First-principles data

## TiSnTe4 in Cmc21
rev-vdW-DF2 results
energy of formation: -0.39 eV per atom

## Ba3Rh4Sn4 in I-42m, no. 121, Ga_Sn defect, 1 out of 12
vdW-DF3-opt2 results
remark: doubtful: it includes the strain energy of another functional's geometry
substitution energy: 0.26 eV

## Ba4Hg2As3P in Cm
MACE-MPA-0 (machine-learned potential) results
volume: 33.0 Å³ per atom

## (110) Sr2RuH6 surface in Fm-3m, no. 225, t_film = 10.6 Å
TM results
remark: doubtful: it includes the strain energy of another functional's geometry
surface energy: 0.86 J/m²

## ZrTi2SnSe8 in C2/m
r²SCAN+rVV10 results
density of states within about 0.4 eV of the Fermi level: 0.209 states/eV per atom

## (0001) Ag3Cu surface in P63/mmc, no. 194, t_film = 9.1 Å
WC results
remark: doubtful: it includes the strain energy of another functional's geometry
surface energy: 1.23 J/m²

## Hf2VS4Te2, Cl_S defect (next to 1 Hf and 2 V) in a sheet, 1 out of 12
DFT-PBEsol results
density of states within about 0.4 eV of the Fermi level: 0.399 states/eV per atom
spin polarisation near the Fermi level: 47.52 %
largest spin moment on one atom: 1.413 μB

## Sn4GeSe5 in I4
TASK results
calculated widest gap near the Fermi level: 0.767 eV
calculated gap between filled and empty levels: 0.767 eV

## NdOI in P4/nmm, no. 129
rev-vdW-DF2 results
density of states within about 0.4 eV of the Fermi level: 1.726 states/eV per atom
spin polarisation near the Fermi level: 100 %
largest spin moment on one atom: 2.872 μB

## α-cristobalite germanium dioxide, Pd_Ge defect, 1 out of 8
DFT-PBEsol results
remark: doubtful
calculated widest gap near the Fermi level: 1.808 eV
measured: undoped GeO2 (rutile, P42/mnm): band gap 4.6 eV (single crystal, spectroscopic ellipsometry)

## epsilon-indium monoselenide
HSE06+D3(BJ) results
calculated widest gap near the Fermi level: 1.162 eV
calculated gap between filled and empty levels: 1.162 eV
measured: band gap 1.31 eV (4 K, near-band-edge photoluminescence peak)

## B2 NiMn in Pm-3m, no. 221, Hf_Ni defect, 1 out of 16
DFT-r2SCAN results
lattice constant a: 2.939 Å
mean distance from the doped site to its 8 nearest neighbours: 2.610 Å
change in volume per atom: 2.002 %

## ordered TaVSi2As1.5P0.5 in I4mm, no. 107
DFT-HSE06 results
calculated band gap: 0.00 eV

## MgTi2C in R-3m, (11-20) surface, 7.7 Å film
PET-MAD-S 1.6 (machine-learned potential) results
surface energy: 2.31 J/m²

## (11-20) Sc4C2SbTe surface in P-6m2, no. 187, t_film = 3.4 Å
DFT-HSE06 results
work function: 3.13 eV

## cubic perovskite cesium strontium fluoride, O_F defect, 1 out of 21
DFT-HSE06 results
substitution energy: 4.14 eV

## (0001) Ca2RuZn6 surface in P-3m1, no. 164, t_film = 17.4 Å
SG4 results
remark: doubtful: it includes the strain energy of another functional's geometry
surface energy: 0.96 J/m²

## ordered In0.5Ga0.5As in Pmm2, no. 25, In_As^{0} defect (next to 4 Ga), 24-atom host supercell
DFT-r2SCAN results
mean outward shift of the defect site's first shell of neighbours: 0.117 Å
largest shift of a host atom: 0.132 Å

## SrCu, film with its surfaces parallel to the (11-20) planes, thickness ~8 Å, Ag replacing the outermost Cu atoms
HSEsol results
remark: doubtful: this k-mesh is coarse for a metal
work function: 3.00 eV

## (11-20) Ti2Ir3Sn2 surface in R3m, no. 160, t_film = 4.4 Å
DFT-PBEsol results
density of states within about 0.2 eV of the Fermi level: 0.867 states/eV per atom

## (11-20) BaCuSi surface in P-6m2, no. 187, t_film = 6.2 Å
PET-OMAD-S (machine-learned potential) results
surface energy: 0.76 J/m²

## La3Y2ScTe6 in C2/m, no. 12, Sc_Y^{0} defect, 36-atom host supercell
DFT-r2SCAN results
mean outward shift of the defect site's first shell of neighbours: -0.080 Å
largest shift of a host atom: 0.091 Å

## (001) MgInBr3 surface in Pnma, no. 62, t_film = 7.6 Å
HSE06@PBE results
calculated smallest direct gap: 3.997 eV

## (100) Ca3Ir2B surface in C2/c, no. 15, t_film = 9.0 Å
DFT-HSE06 results
remark: doubtful: it includes the strain energy of another functional's geometry
surface energy: 1.05 J/m²